First-principles data

* Zr4GeSi (I422): HSE12 DOS near EF (about ±0.2 eV) 0.361 states/eV per atom
* Rb2Ge2SbBi (Cm): HISS volume 34.8 Å³ per atom
* Zn2HfSnO6 (R3): r2SCAN+D3(BJ)-ATM calculated E_gap 3.11 eV
* antifluorite K2Te, uniaxial strain ε = +3% along [001]: SCAN volume 45.2 Å³ per atom [measured: unstrained K2Te (Fm-3m): volume 46.50 Å³/atom (diffraction)]
* BiAs3S6 (P21/m): MS1 (remark: doubtful: it includes the strain energy of another functional's geometry) heat of formation -0.11 eV/atom
* LaLuS3 (Pnma): r2SCAN+D3(BJ)-ATM heat of formation -2.54 eV/atom
* Ti2InC MAX phase: r²SCAN unit cell dimension a 3.131 Å, c lattice constant 14.14 Å, mass per unit volume 6.156 g/cm3, avg. NN distance rNN 2.347 Å, minimum first-shell coordination distance d_min of In 3.024 Å, maximum first-shell bond length around indium 3.131 Å [measured: a = 3.13, c = 14.06 Å (MAX phase), density 6.2 g/cm³ (theoretical density from lattice parameters)]
* Sr6As3I2Cl (C2/m): GGA-PBEsol volume 33.3 Å³ per atom
* CdSiN2 (R-3m): PET-OMat-S (machine-learned potential) lowest zone-centre optic mode frequency (negative when imaginary) -144.3 cm⁻¹
* Sn2Cd3SSe4 (R3m), using the Sn2Ge3SSe4 cell parameters: vdW-DF2 (remark: doubtful: it relaxed to a cell whose proportions differ from the given one's by over 8%) calculated Eg^dir 0.612 eV
* NbMo5Pt2 (P-4m2): PET-OMat-S (machine-learned potential) Hill-averaged shear modulus GH 75.28 GPa, E_Hill 204.4 GPa, stiffness matrix element C11 394.6 GPa, stiffness matrix element C12 166.0 GPa, stiffness matrix element C13 157.6 GPa, stiffness matrix element C33 400.1 GPa
* SiSO (I212121): r²SCAN highest Γ-point phonon frequency of the simulation cell 983.6 cm⁻¹
* D019 MoCo3: HISS calculated E_gap 0.00 eV
* Sr2ZnS2F2 (P-4m2): GGA-PBEsol (remark: doubtful) harmonic mean of the directional hole effective masses 0.911 mₑ
* Cr3WSb8 (P422): r2SCAN+rVV10 volume 21.5 Å³ per atom
* Ba2TlNbO6 (I4/m): HLE17 calculated E_gap 2.42 eV